Computed values

1. hexagonal Hf2GaN [P63/mmc, No. 194]: HSE06 B0 171 GPa
2. hexagonal Hf3N [P6322, No. 182]: PET-OMat-S (machine-learned potential) B0 140 GPa
3. tetragonal FrK2TaO4 [I-42m, No. 121]: PET-MAD-S 1.6 (machine-learned potential) B0 37 GPa
4. tetragonal TaCu2Al [P4/mmm, No. 123]: PBEsol B0 169 GPa
5. SrLaPd2Sb2 [P-3m1]: PBEsol B0 72 GPa
6. rhombohedral KLi2As [R-3m, No. 166]: vdW-DF2 B0 20 GPa
7. tetragonal SrMgZn3 [I-4m2, No. 119]: PBEsol B0 47 GPa
8. Hf3ZrTa4N4 [I4mm]: PET-OMat-S (machine-learned potential) B0 212 GPa
9. monoclinic ordered Al0.25Ga0.75Te0.25Se0.5S0.25 [Pm, No. 6]: PET-MAD-S 1.6+D3(BJ) (machine-learned potential) B0 32 GPa
10. orthorhombic ordered La2PtSi0.5Ge2.5 [Fmm2, No. 42]: PBEsol B0 92 GPa
11. Ba3STe2 [P-3m1]: PBEsol B0 36 GPa
12. tetragonal La4Zn2O [I4/mmm, No. 139]: MACE-MPA-0 (machine-learned potential) B0 57 GPa
13. orthorhombic Ti2AgAl3 [Cmmm, No. 65]: EAM (force field) (remark: doubtful: it relaxed to a cell whose proportions differ from the given one's by over 8%) B0 70 GPa
14. monoclinic HfZrSnS6 [Cm, No. 8]: rVV10 B0 36 GPa
15. tetragonal VMo2 [I4/mmm, No. 139]: PET-OMAD-S (machine-learned potential) B0 232 GPa
16. trigonal SrLaAg2Bi2 [P-3m1, No. 164]: HSE06 B0 45 GPa
17. trigonal K2BaO2 [P-3m1, No. 164]: MACE-MPA-0 (machine-learned potential) B0 29 GPa
18. tetragonal Hf2Zr2CN3 [P4/mmm, No. 123]: SevenNet-0 (machine-learned potential) B0 253 GPa
19. trigonal Sc2AgGa3 [P3m1, No. 156]: PBEsol B0 91 GPa
20. rhombohedral ordered HgSe0.2Te0.8 [R3m, No. 160]: Stillinger-Weber (force field) B0 44 GPa
21. MgNiCuSn [F-43m]: HSE06 B0 105 GPa
22. monoclinic ordered K0.5Rb0.5TlO [Cm, No. 8]: MACE-MPA-0 (machine-learned potential) B0 21 GPa
23. HfZr2Se3Te3 [P31m]: rVV10 B0 31 GPa
24. tetragonal Li2GaBTe4 [I-4, No. 82]: PBEsol B0 35 GPa
25. hexagonal ordered Mg2PtIn0.5Al0.5 [P-6m2, No. 187]: PET-OMAD-S (machine-learned potential) B0 90 GPa
26. TaSc2Ru3 [P4/mmm]: HSE06 B0 192 GPa
27. V7Ge [Pm-3]: PBEsol B0 198 GPa
28. trigonal GaAl2BAs4 [P3m1, No. 156]: PET-MAD-S 1.6 (machine-learned potential) B0 78 GPa
29. InPO4 [I41/amd]: LDA B0 173 GPa [measured: InPO4 (Cmcm): bulk modulus 97 GPa (powder, synchrotron XRD in a diamond anvil cell)]
30. NiSb2 [Fm-3m]: HSEsol B0 104 GPa
31. trigonal SrAg2S2 [P-3m1, No. 164]: PET-OMAD-S (machine-learned potential) B0 63 GPa
32. cubic Cs3AuO [Pm-3m, No. 221]: SevenNet-0 (machine-learned potential) B0 16 GPa